monoclinic NaAlP2O7 [P21/c] by r2SCAN+rVV10 → ρ_calc 2.94 g/cc, ΔE vs. competing phases 25 meV/atom, cohesive energy of the solid 5.61 eV atom⁻¹; vs lab value: NaAlP2O7 (phase not stated): density 3.103 g/cm³ (monoclinic, X-ray density)
trigonal Ti36Al20N21 [P3m1] by r²SCAN → E_f -1.3 eV atom⁻¹
rhombohedral RbBrF6 [R-3] by r²SCAN → highest Γ-point phonon frequency without LO–TO splitting 560 cm^-1, dominant Raman peak position (120–400 cm⁻¹ window) 246 cm^-1, Raman scattering efficiency of the strongest peak in the 120–400 cm⁻¹ range 77.3 10⁻⁹ per cm and steradian, total Raman scattering efficiency in the 120–400 cm⁻¹ range (excluding LO modes) 113.4 10⁻⁹ per cm and steradian, integrated intensity of the strongest Raman peak between 120 and 400 cm⁻¹ relative to the whole spectrum 17 %; vs lab value: highest zone-centre phonon 564 cm⁻¹ (powder, Raman spectroscopy at room temperature)
rhombohedral Y2CBr2 [R-3m] by r2SCAN+rVV10 → net spin moment 0.0 μB/atom
CaPdCu2Zn2 [Amm2] by r²SCAN → E_f -0.4 eV atom⁻¹
hexagonal PrBr [P63/mmc] by PET-OMat, Reuss's bound at 300 K (on a structure that the potential relaxed and DFT didn't) → MLFF Reuss bound on the bulk modulus at T = 300 K 37 GPa
rhombohedral Ba2PbWO6 [R-3] by r²SCAN → ρ_calc 7.83 g/cc, ΔE vs. competing phases 63 meV/atom, cohesive energy of the solid 5.74 eV atom⁻¹
orthorhombic OsPdAs4 [Fdd2] by r2SCAN+rVV10 → E_f -0.3 eV atom⁻¹
orthorhombic Th2PoO6 [Imm2] by PBEsol → atomic volume 14 Å³ per atom
tetragonal TiRe2 [I4/mmm] by r²SCAN → atomic volume 15 Å³ per atom
orthorhombic SbF3 [Aea2] by r²SCAN → ρ_calc 4.54 g/cc, ΔE vs. competing phases -78 meV/atom, cohesive energy of the solid 3.77 eV atom⁻¹; vs lab value: SbF3 (Ama2): density 4.38 g/cm³, cohesive energy 3.66 eV per atom (heats of formation)
Mo2CuAl2B2 [Cmmm] by r²SCAN → E_f -0.4 eV atom⁻¹
orthorhombic Mg2Cu [Pnma] by r2SCAN+rVV10 → ρ_calc 3.59 g/cc, ΔE vs. competing phases 66 meV/atom, cohesive energy of the solid 2.60 eV atom⁻¹, density of states at the Fermi energy 0.32 per eV per atom
orthorhombic PtSnS [Pca21] by r2SCAN+rVV10 → m_h* along the heaviest direction 0.76 m₀, vertical energy spacing from the valence band edge to the next band below 0.73 eV, minimum energy separation to the next conduction band for states near the CBM 0.26 eV, smallest energy separation to the next band among states near the valence band maximum 0.19 eV, magnitude of the exchange splitting of the conduction band edge 0.00 eV, depth of the highest opposite-spin valence state below the valence band maximum 0.00 eV
PdBeAs [F-43m] by PBEsol with the coupling to phonons → γ 5.03 mJ/(mol K²)
tetragonal PbPoO3 [P41], temperature: 300 by Boltzmann equation in PET-MAD, on a structure that the potential relaxed and DFT didn't → directionally averaged lattice contribution to the thermal conductivity at 300 K (MLFF + BTE) 0.97 W m-1 K-1, maximum directional lattice thermal conductivity κ_lat at T = 300 K (BTE with MLIP force constants) 1.06 W m-1 K-1, phonon thermal conductivity κ_ph in the direction where it is lowest, from the Boltzmann equation with an ML potential at 300 K 0.93 W m-1 K-1, κ_L anisotropy (max/min) at 300 K from the phonon BTE with an ML potential 1.15, mean phonon thermal conductivity κ_ph at 300 K for isotopically pure material (Boltzmann transport, machine-learned force field) 0.97 W m-1 K-1, mean relative phonon linewidth at 300 K (BTE, machine-learning potential) 6.4 %